Benchmark for Cu4TlS3 (P4/mmm)

Lattice constant a. Measurements give 3.864 Å (4 K, neutron powder diffraction) and 3.894 Å (300 K, powder X-ray diffraction). Calculations give 3.854 Å with r²SCAN and 3.795 Å with GGA-PBEsol.

Lattice constant c. In the lab it is 9.325 Å (300 K, powder X-ray diffraction) and 9.294 Å (4 K, neutron powder diffraction). Calculations give 9.409 Å with r²SCAN and 9.298 Å with GGA-PBEsol.